Calculations on Pd₃Co (R3̄m) (at 10 GPa) with OFR2 yield a calculated band gap of 0.00 eV.
With r2SCAN+D3(BJ), we obtain for C24H12Cl4N4O2S8 (P-1) (at 2 GPa) a first-shell O bond distance (max.) of 1.254 Å and a relative volume change of -9.141 %.
Calculations on TaCo3 (P63/mmc) with DFT-HSE06 yield an atomic volume of 11.5 A^3/atom. As measured, TaCo3 (Pm-3m) has a volume of 12.36 Å³/atom (diffraction).
With PET-OMAD-S (machine-learned potential), we obtain for Al₂B₂N₃As (R3m) an elastic modulus C44 of 93.70 GPa and a Poisson's ratio νH in the Hill approximation of 0.390.
With DFT-HSE06, we obtain for tetragonal perovskite NbKO₃ (+2% (110) biaxial strain, out-of-plane dimension fixed) a mean NN distance of 2.087 Å, a shortest Nb–neighbor distance in the first coordination shell of 1.805 Å and a first-shell Nb bond distance (max.) of 2.411 Å.
Calculations on AlYN₂ (C2/m) with TASK yield a calculated band gap of 2.08 eV.
With LDA+SOC, we obtain for PdRb₂H₆ (Fm3̄m) (+1% (001) biaxial strain, out-of-plane dimension fixed) a strain energy Es of 0.396 meV per atom and a ⟨σ∥⟩ (tension positive) of 0.395 GPa.
Calculations on MnNi₃Fe₄ (Pmmm) with DFT-PBEsol (remark: doubtful) yield an enthalpy of formation of -0.04 eV atom⁻¹.
With rev-vdW-DF2, we obtain for TiSHCl (R3m) a bulk elastic modulus of 51 GPa.
With DD-PBE0+SOC, we obtain for C₁₈H₁₂IN₃O₃ (P1̄) a calculated smallest valence-to-conduction band gap at the same k-point of 4.136 eV.
With HSE06+D3, we obtain for SiH₄ (C2/c) (at 2 GPa) (remark: doubtful: two programs disagree under rev-vdW-DF2) an atomic volume of 10.3 A^3/atom.
Calculations on Zn₃NaKO₄ (Cm) (+1.5% biaxial strain parallel to (001)) with DFT-r2SCAN yield a first-shell Zn bond distance (max.) of 2.037 Å and a (001) out-of-plane strain of -1.939 %.
Calculations on antiperovskite SnCa₃O (at 0.5 GPa) with DFT-r2SCAN (remark: doubtful: the gap is so narrow that the bands may be crossed or inverted) yield a calculated band gap of 0.14 eV.
Calculations on ordered AsGaS₁.₅Te₁.₅ (R3m) (-0.5% biaxial strain parallel to (0001)) with rev-vdW-DF2 (remark: doubtful: the average over energy may be far from the value at the Fermi level itself, and can even change the other way) yield a density of states N(E) averaged over approximately EF ± 0.2 eV of 0.205 states/eV per atom.
With DFT-PBEsol, we obtain for Ni₂IrTiGe₂ (P4mm) a calculated density of 10.43 g/cc, a mean NN distance of 2.397 Å, a length of lattice vector a of 3.610 Å, a c of 6.141 Å and a mean distance d_avg of the 9 nearest atoms from the Ir site of 2.699 Å.
With DFT-HSE06, we obtain for Fe₂YSrO₅ (P4/mmm) (remark: doubtful: it includes the strain energy of another functional's geometry) an enthalpy of formation of -2.46 eV atom⁻¹.